Calculated properties

According to DFT (PBEsol), Co2InSn (space group P4mm) (at 4 GPa) has a calculated band gap of 0.00 eV. At the DFT (PBE) level, MgZnSe2 (space group P3m1) (+0.8% biaxial strain in the (0001) plane) shows a calculated band gap of 1.51 eV. At the HSEsol level, Ga3NAs2 (space group I-4m2) (on the lattice of Al3NAs2) shows a calculated band gap of 0.42 eV. When Cd0.5Zn0.5S0.5Se0.5 (wurtzite, P63mc) is measured, the band gap is 2.43 eV (film, 300 K, optical transmission). According to PBE0, CdSSeZn (space group P3m1) has a calculated band gap of 2.05 eV. Experiment gives unstrained H2Ti (Fm-3m) a band gap of 0 eV (metallic, no gap). At the vdW-DF2 level, ε-H2Ti (under biaxial strain of +1.6% in the (001) plane, other dimensions fixed) shows a calculated band gap of 0.00 eV. At the HSE06+D3(BJ) level, SbP4TaO10 (space group Pc) shows a calculated band gap of 2.70 eV. According to vdW-DF-cx, O8PbSiZr2 (space group I-4m2) (+2.4% [001] uniaxial strain) has a calculated band gap of 2.00 eV. According to HSE06@PBE, CdPbSSe (space group P3m1) has a calculated band gap of 1.64 eV. According to DFT (PBEsol), a sheet of CaHgCl4 has a calculated band gap of 2.65 eV. According to AM05, BiMnO6Sr2 (space group Fm-3m) has a calculated band gap of 0.00 eV. According to r²SCAN0, YSc2InN4 (space group P4/mmm) has a calculated band gap of 2.40 eV. At the HSE06 hybrid DFT level, BiInO2Te (space group I4mm) shows a calculated band gap of 0.00 eV. At the RPBE level, Co3Fe3Ga2Ir2 (space group P4mm) shows a calculated band gap of 0.00 eV. Experiment gives CSi (P63mc) a band gap of 3.0 eV (6H, indirect). According to r²SCAN+D4, 6H-CSi (space group P63mc) (P63mc starting geometry (form 1)) has a calculated band gap of 2.40 eV. At the r2SCAN meta-GGA level, NbS2Se2W (space group P-6m2) (under 1.5 GPa) shows a calculated band gap of 0.00 eV. At the r²SCAN+rVV10 level, Nb2O8TiV (space group C2/m) shows a calculated band gap of 0.00 eV. According to PW91, BaFLiTe (space group P4/nmm) ((110) in-plane biaxial strain of -2.4%) has a calculated band gap of 2.64 eV. In the lab, Ge7Sn (alloy, Fd-3m) shows a band gap of 0.46 eV (film, 295 K, photoluminescence peak). At the HSE06 hybrid DFT level, Ge7Sn (space group P3m1) ((0001) in-plane biaxial strain of +2%) (remark: doubtful: the step to a band edge, which was taken from another method's bands, may not hold here) shows a calculated band gap of 0.00 eV. According to HSE06@PBE, alpha-CsPbI3 (space group Pm-3m) has a calculated band gap of 1.88 eV. At the HSE06@PBE level, Cd3Mg3S5Se (space group Cm) shows a calculated band gap of 2.86 eV. Experimentally, Cl3CsCu2 (Cmcm) has an optical gap of 4.33 eV (film, 90 K, optical absorption). At the PBE0 level, Cl3CsCu2 (space group Cmcm) shows a calculated band gap of 4.42 eV. Experimentally, unstrained CdZnSe2 (alloy, F-43m) has a band gap of 2.1 eV (experimental value quoted from Adachi's 2009 compilation). According to HSE06@PBE, CdZnSe2 (space group R3m) (+1% biaxial strain in the (0001) plane) has a calculated band gap of 1.59 eV. According to WC, Si2TaZr (space group R-3m) ((0001) in-plane biaxial strain of -1%) has a calculated band gap of 0.00 eV. According to HSEsol, Sn3GeO8 (space group R-3) has a calculated band gap of 2.44 eV.